First-principles data

When unstrained SnO2 (P42/mnm) is measured, the volume is 11.92 Å³/atom (diffraction).
Task: estimate the rigid-ion Morse (force field) result for rutile SnO2 (space group P42/mnm) (+3.6% biaxial strain in the (001) plane).
Answer: volume 12.6 Å^3/atom

Q: What does SCAN give for LaYAl2O6 (space group R32)?
A: The conduction-band effective mass is 1.24 mₑ.

Q: What does HSE06 hybrid DFT give for Cs$_{2}$SiF$_{6}$ (space group Fm$\bar{3}$m) (-1% strain applied along the [111] axis)?
A: The calculated energy band gap is 9.44 eV.

Task: estimate the DFT (PBE) result for HfPtSe4 (space group P2/m) (+2.4% biaxial strain in the (100) plane).
Answer: calculated energy band gap 0.00 eV